* orthorhombic Zn<sub>2</sub>LiNaK<sub>2</sub>S<sub>4</sub> (No. 21): HSE06 calculated minimum direct band gap 3.292 eV
* monoclinic CdLiNaO<sub>2</sub> (No. 12), +2.25% biaxial strain in the (001) plane: HSEsol calculated minimum direct band gap 2.397 eV, E<sub>strain</sub> 5.293 meV per atom, mean in-plane stress σ<sub>∥</sub> (positive = tensile) 2.915 GPa
* Al2CO (R-3m): GW (G0W0 from r²SCAN) calculated minimum direct band gap 2.185 eV
* FeSi-type RuGe, -1% uniaxial strain along [111]: HSE06 (remark: doubtful) calculated minimum direct band gap 0.660 eV [experiment: unstrained RuGe (B20 cubic, P213): band gap = 0.15 eV (ceramic, electrical resistivity)]
* chalcopyrite CuBSe<sub>2</sub>: HSE12 calculated minimum direct band gap 2.724 eV
* orthorhombic AlGa<sub>2</sub>InAs<sub>4</sub> (No. 38): LDA calculated minimum direct band gap 0.372 eV
* tetragonal GaBa<sub>2</sub>O<sub>3</sub>Cl (No. 129): r2SCAN calculated minimum direct band gap 2.768 eV
* monoclinic InKS (No. 11), +3% biaxial strain in the (001) plane: HSE06 calculated minimum direct band gap 1.908 eV
* monoclinic C<sub>2</sub>MgN<sub>2</sub>S<sub>2</sub> (No. 14): rVV10 calculated minimum direct band gap 3.524 eV
* tetragonal titanium orthosilicate (No. 82), +1.5% biaxial strain in the (001) plane: r2SCAN calculated minimum direct band gap 4.657 eV
* zinc-blende CdTe (F-43m), +3% uniaxial strain along [001], other dimensions held: r2SCAN calculated minimum direct band gap 1.025 eV [experiment: unstrained CdTe (F-43m): band gap = 1.56 eV (0 K)]
* monoclinic TiHf<sub>2</sub>S<sub>5</sub>Se (No. 8): HSE06 calculated minimum direct band gap 1.240 eV
* trigonal lithium aluminum selenide (No. 164): LDA calculated minimum direct band gap 2.517 eV [experiment: LiAlSe2 (Pna21): band gap = 3.6 eV (powder, optical band gap)]
* rhombohedral Zn<sub>2</sub>CsBO<sub>3</sub>Cl<sub>2</sub> (No. 155), -1% biaxial strain in the (0001) plane: evGW@r²SCAN calculated minimum direct band gap 8.097 eV
* orthorhombic Al<sub>3</sub>NPAs (No. 44), -2% biaxial strain in the (001) plane: revTPSS calculated minimum direct band gap 0.245 eV
* SrCdAsI (R-3m), +2% biaxial strain in the (0001) plane: CAM-B3LYP (remark: doubtful: the k-mesh, or the interpolation on it, may be too coarse) calculated minimum direct band gap 4.071 eV
* Mg2Pb4TeSSe4 (C2/m): WC calculated minimum direct band gap 0.351 eV
* rhombohedral HgMgS<sub>2</sub> (No. 166), +1% biaxial strain in the (0001) plane, other dimensions held: r2SCAN calculated minimum direct band gap 2.449 eV
* rhombohedral YLi<sub>2</sub>O<sub>6</sub>I (No. 148), at 12 GPa: HSE06 calculated minimum direct band gap 5.535 eV
* tetragonal Hf<sub>4</sub>Sr<sub>3</sub>BaO<sub>12</sub> (No. 123): WC calculated minimum direct band gap 3.877 eV
* chalcopyrite beryllium silicon nitride, at 5 GPa: DSH calculated minimum direct band gap 5.722 eV
* tetragonal Al<sub>4</sub>NP<sub>2</sub>As (No. 115): SCAN0 calculated minimum direct band gap 2.570 eV
* Na2PbSe2 (P-3m1): HSE06 calculated minimum direct band gap 2.297 eV
* tetragonal CuBa<sub>4</sub>LiC<sub>2</sub>O<sub>10</sub> (No. 121), +1.5% uniaxial strain along [100]: M06-2X calculated minimum direct band gap 6.531 eV